C₆H₅ClN₂ (P-1, No. 2), at 2 GPa | r2SCAN+D3(BJ)-ATM | V/N: 10.2 Å³/atom; vs experiment: C6H5ClN2 (P-1) at ambient pressure: volume 12.61 Å³/atom (123 K, diffraction)
Ba2CdS3 (P-3m1) | GGA-PBEsol | V/N: 27.1 Å³/atom; vs experiment: Ba2CdS3 (Pnma): volume 27.77 Å³/atom (diffraction)